DFT results

crystal & space group & theory & formation energy [eV per atom] & lab value \\
\hline
ordered Hf$_{0.5}$Zr$_{0.5}$Ru & Fm$\bar{3}$m & r2SCAN meta-GGA & -0.79 & - \\
CsSbSe$_2$ & P2$_1$/c & r2SCAN+rVV10 & -0.85 & - \\
S$_4$Sc$_3$ & I4/mmm & r2SCAN meta-GGA & -2.17 & - \\
C14 Laves phase Cr$_2$Ti & - & r2SCAN meta-GGA & 0.10 & - \\
BaGe$_7$P$_{12}$ & R$\bar{3}$ & r2SCAN+rVV10 & -0.22 & - \\
InGaAsP & R3m & r2SCAN+rVV10 & -0.35 & - \\
NaLi2Ag2 & P4/mmm & r2SCAN meta-GGA & -0.01 & - \\
magnesiochromite (magnesium chromite) & - & r2SCAN meta-GGA & -2.64 & formation enthalpy -2.641 eV/atom (298.15 K, assessed experimental thermochemistry) \\
Ca$_2$O$_{16}$Zr$_7$ & R$\bar{3}$ & r2SCAN meta-GGA & -3.69 & - \\
ordered Hf$_{0.5}$Zr$_{0.5}$Se$_{0.5}$S$_{2.5}$ & Pm & r2SCAN+D4 & -1.39 & - \\
FeLiO$_6$Si$_2$ & C2/c & r2SCAN+U & -2.68 & - \\
MgNa$_2$O$_{12}$P$_2$SZr & Cc & r2SCAN+rVV10 & -2.59 & - \\
InGeTe3 & R-3 & r2SCAN+rVV10 & -0.27 & - \\
Nb$_3$O$_9$Sc & P2$_1$/m & r2SCAN meta-GGA & -3.06 & - \\
HfLiS$_2$ & R3m & r2SCAN+rVV10 & -1.67 & - \\
Cd$_2$HgS$_3$ & Imm2 & r2SCAN meta-GGA & -0.60 & - \\
Ag$_5$Cd$_5$Sr$_2$ & Cmmm & r2SCAN meta-GGA & -0.24 & - \\
zinc-blende gallium antimonide & - & HSEsol & -0.23 & formation enthalpy -0.215 eV/atom (298 K) \\
Ta2Ni3Si & P63/mmc & DFT (PBEsol) & -0.53 & - \\
Mg2RuGe & P63/mmc & r2SCAN+rVV10 & -0.24 & - \\
cadmium pyroniobate & Fd$\bar{3}$m & r2SCAN meta-GGA & -2.35 & - \\
In$_3$O$_6$Sc & R3 & r2SCAN+rVV10 & -2.38 & - \\
Zr3As & P42/n & r2SCAN meta-GGA & -0.83 & - \\
AgAs$_2$In$_3$Se$_2$ & P$\bar{4}$m2 & r2SCAN+rVV10 & -0.42 & - \\
Lu5Si3 & P63/mcm & r2SCAN meta-GGA & -0.76 & - \\
SnAsS & P-1 & r2SCAN+rVV10 & -0.20 & - \\
Li$_2$MnNiO$_8$P$_2$ & Pmc2$_1$ & r2SCAN+U & -2.39 & - \\
Sc2PtGe & Fm-3m & r2SCAN meta-GGA & -0.99 & - \\
barium ditelluride & I4/mcm & r2SCAN meta-GGA & -1.43 & - \\
chalcopyrite zinc silicon arsenide & - & r2SCAN+rVV10 & -0.27 & formation enthalpy -92.9 kJ/mol, or -0.241 eV/atom \\
La$_2$SnTe & R$\bar{3}$m & r2SCAN meta-GGA & -1.42 & - \\
Cu$_2$Se$_3$ & Fdd2 & B3LYP & -0.04 & - \\